2H-AgInO2 by DFT-PBE → volume 15.6 Å^3/atom; vs experiment: AgInO2 (R-3m): volume = 14.63 Å³/atom (diffraction)
α-quartz SiO2 [P3121], +3.6% uniaxial strain along [0001], other dimensions held by PBEsol+D3 → strain energy 6.247 meV atom⁻¹, uniaxial stress (+ tensile, − compressive) 4.511 GPa
MgO, +0.8% axial strain in the [001] direction by LAK → effective mass of electrons 0.37 m₀
Cd2SSe [P-4m2] by DFT-PBEsol → lattice parameter a 4.215 Å, unit-cell edge length c 5.961 Å, D_calc 5.267 g/cm³, average nearest-neighbor distance 2.561 Å, shortest center-to-vertex distance in the Cd coordination polyhedron 2.540 Å, maximum first-shell bond length around cadmium 2.624 Å
RbN3 [P4/mmm], at 4 GPa by SCAN → volume 16.7 Å^3/atom
fluorite CdF2 [#225] by r2SCAN0 → computed band-gap energy 6.42 eV; vs experiment: band gap = 8.0 eV (approximate value)
Sr2NH [R-3m], -1.2% uniaxial strain along [11-20] by DFT-PBEsol → volume 19.0 Å^3/atom
hexagonal BN [#187], +3% (0001) biaxial strain by rev-vdW-DF2 → VRH shear modulus G 99.04 GPa, isotropic Young's modulus in the Voigt–Reuss–Hill (VRH) scheme 225.9 GPa, elastic stiffness c11 721.5 GPa, elastic stiffness c12 101.2 GPa, elastic stiffness c13 -13.65 GPa; vs experiment: unstrained BN (cubic, F-43m): shear modulus = 405 GPa (polycrystal, 298 K); unstrained BN (α, P63/mmc): Young's modulus = 84.83 GPa (ceramic, 298 K, hot-pressed, parallel to pressing direction)